A sheet of InCl was studied in RPBE, where its VBM depth below vacuum equals 5.06 eV.
3C-carborundum ([001] axis strained uniaxially by +1.2%) was studied in PBEsol, where its atomic volume equals 10.4 Å^3/atom. Experimentally, unstrained SiC (F-43m) has a volume of 10.35 Å³/atom (diffraction).